Calculated properties

We ran DFT-r2SCAN on orthorhombic ZnLiNa$_{2}$Cl$_{5}$ (space group Cmc2$_{1}$) and found that its principal component of the electric field gradient at the lithium site is 0.075 ×10²¹ V/m², its electric field gradient asymmetry η at the lithium nucleus is 0.15, its magnitude of the Li quadrupole coupling constant is 0.072 MHz, its highest ν$_{NQR}$(Li) is 0.036 MHz, its principal component of the electric field gradient at the zinc site is -2.18 ×10²¹ V/m² and its electric field gradient asymmetry η at the zinc nucleus is 0.13.

When tetragonal BiAu$_{4}$Mn (space group P4/mmm) is calculated with DFT-r2SCAN, the magnitude of m$_{s}$(Mn) with SOC is 4.26 Bohr magnetons and the total spin magnetic moment with spin-orbit coupling is 4.33 μB per formula unit.

When orthorhombic AlGa$_{2}$Rh (space group Cmcm) is calculated with DFT-r2SCAN, the σ$_{abs}$/V for a small spherical nanoparticle in water at λ = 400–700 nm is 10 μm²/μm³ and the σ$_{abs}$/V for a small spherical nanoparticle in water at λ = 700–1350 nm is 5.0 μm²/μm³.

When tetragonal AuCu$_{5}$BaP$_{2}$ (space group P4/mmm) is calculated with DFT-r2SCAN, the atomic volume is 17 Å³ per atom.

We ran DFT-r2SCAN on orthorhombic Zn$_{5}$Ba$_{2}$Si (space group Cmcm) and found that its electronic density of states at the Fermi level N(E$_{F}$) is 0.55 per eV per atom.

We ran r2SCAN shifted to the HSE06 gap on monoclinic Sc$_{2}$MnK$_{3}$S$_{6}$ (space group C2/m) and found that its theoretical absorption onset relative to the band gap is 0.02 eV, its direct absorption edge (α = 10 μm⁻¹) is 2.70 eV, its absorption coefficient at 589 nm from direct transitions is 4.1 per μm and its η$_{max}$ of an ideal 0.5 μm thick solar cell (direct transitions only) is 23.7 %.

When tetragonal NaSbBr$_{2}$Cl$_{4}$ (space group P4$_{2}$/m) is calculated with r2SCAN with spin–orbit coupling, the r²SCAN energy gap with spin-orbit interaction is 1.94 eV.

When tetragonal ZnAgF$_{3}$ (space group P4/mbm) is calculated with DFT-r2SCAN, the principal component of the electric field gradient at the silver site is 7.15 ×10²¹ V/m², the electric field gradient asymmetry η at the silver nucleus is 0.40, the principal component of the electric field gradient at the zinc site is -0.039 ×10²¹ V/m², the electric field gradient asymmetry η at the zinc nucleus is 0.00, the magnitude of the Zn quadrupole coupling constant is 0.115 MHz and the highest ν$_{NQR}$(Zn) is 0.034 MHz.

When tetragonal MoTi$_{2}$Si (space group P4/mmm) is calculated with DFT-r2SCAN, the intraband plasma frequency is 3.91 eV, the rms electron group velocity at E$_{F}$ is 4.89 ×10⁵ m/s, the product of resistivity and mean free path is 17.0 ×10⁻¹⁶ Ω m², the plasma frequency along the direction where it is lowest is 3.50 eV, the maximum plasma frequency is 4.63 eV and the product of bulk resistivity and mean free path (ρ$_{0λ}$) along the optimal axis is 13.6 ×10⁻¹⁶ Ω m².

We ran DFT-r2SCAN on orthorhombic V$_{2}$NbTi$_{2}$B$_{6}$ (space group Cmmm) and found that its ρλ product along the least favorable axis is 26.7 ×10⁻¹⁶ Ω m².

We ran DFT-r2SCAN on Pt2RhAl (space group Fmmm) and found that its G is 64.2 GPa, its modulus of elasticity in tension is 177 GPa, its Poisson's ratio σ is 0.38, its calculated density is 15 g/cm3, its bulk modulus (K) is 237 GPa and its elastic anisotropy (universal index) is 1.7.

When Ca2Co2Si2C (space group C2/m) is calculated with DFT-r2SCAN, the mean Bader basin volume V$_{Bader}$ of Ca is 12.8 Å^3, the mean Bader basin volume V$_{Bader}$ of Co is 14.7 Å^3, the mean Bader basin volume V$_{Bader}$ of Si is 20.3 Å^3 and the mean Bader basin volume V$_{Bader}$ of C is 13.8 Å^3.

When IrV2S6 (space group P-1) is calculated with r2SCAN+rVV10, the theoretical minimum direct energy gap is 0.76 eV and the theoretical band-gap energy (incl. SOC) is 0.67 eV.

We ran DFT-r2SCAN on RuAl4 (space group Cm) and found that its σ$_{abs}$/V for a small spherical nanoparticle in water at λ = 400–700 nm is 9.4 μm²/μm³ and its σ$_{abs}$/V for a small spherical nanoparticle in water at λ = 700–1350 nm is 5.3 μm²/μm³.

We ran DFT-r2SCAN on RbBiF6 (space group R-3) and found that its atomic volume is 17 Å³ per atom. In experiments on it, the volume is 16.93 Å³/atom (diffraction).

We ran DFT-r2SCAN on monoclinic AlGaY (space group C2/m) and found that its intraband plasma frequency is 3.80 eV, its rms electron group velocity at E$_{F}$ is 4.77 ×10⁵ m/s, its product of resistivity and mean free path is 17.1 ×10⁻¹⁶ Ω m², its plasma frequency along the direction where it is lowest is 3.41 eV, its maximum plasma frequency is 4.43 eV and its product of bulk resistivity and mean free path (ρ$_{0λ}$) along the optimal axis is 11.9 ×10⁻¹⁶ Ω m².

We ran DFT-r2SCAN on tetragonal Rh$_{2}$MnZr$_{3}$ (space group P4/mmm) and found that its mean atoms-in-molecules (AIM) charge on Zr is 1.35 e, its mean atoms-in-molecules (AIM) charge on Mn is -0.84 e and its mean atoms-in-molecules (AIM) charge on Rh is -1.61 e.

When Ge2ON2 (space group Cc) is calculated with DFT-r2SCAN, the n-type DOS effective mass is 0.33 m0, the effective conduction band density of states (300 K) is 4.7e+18 cm⁻³, the E$_{CB2}$ − E$_{CB1}$ is 2.09 eV, the hole effective mass m$_{h}$* is 2.0 m0, the m$_{h}$* (DOS) is 3.3 m0 and the effective density of states in the valence band at room temperature is 1.5e+20 cm⁻³.

We ran DFT-r2SCAN on cubic SnCuRhMg (space group F$\bar{4}$3m) and found that its DOS at E$_{F}$ with SOC is 0.39 per eV per atom.

We ran DFT-r2SCAN on tetragonal InPt$_{5}$Ni$_{2}$La$_{2}$ (space group P4/mbm) and found that its theoretical energy band gap is 0.0 eV.

We ran DFT-r2SCAN on Cs2TlAlF6 (space group Fm-3m) and found that its mean Bader basin volume V$_{Bader}$ of Cs is 33.5 Å^3, its mean Bader basin volume V$_{Bader}$ of Tl is 26.5 Å^3, its mean Bader basin volume V$_{Bader}$ of Al is 3.0 Å^3 and its mean Bader basin volume V$_{Bader}$ of F is 14.7 Å^3.

When rhombohedral Rb$_{2}$PbC$_{2}$O$_{6}$ (space group R$\bar{3}$m) is calculated with DFT-r2SCAN, the effective hole mass parallel to the ab plane is 1.9 m0 and the m$_{h}$* (∥ c) is 24 m0.

When triclinic C$_{16}$H$_{12}$F$_{3}$NO$_{3}$ (space group P$\bar{1}$) is calculated with r2SCAN+rVV10, the hull distance is 278 meV per atom, the cohesive energy (E$_{coh}$) is 5.15 eV/atom and the calculated density is 1.60 g/cm3.

We ran DFT-r2SCAN on Na11Li5Ba14N6 (space group F-43m) and found that its NN Ba–N separation is 2.46 Å, its NN Li–N separation is 2.61 Å, its NN Li–Li separation is 3.41 Å, its NN Na–Li separation is 3.53 Å, its NN Na–Na separation is 3.79 Å and its NN Na–Ba separation is 3.86 Å.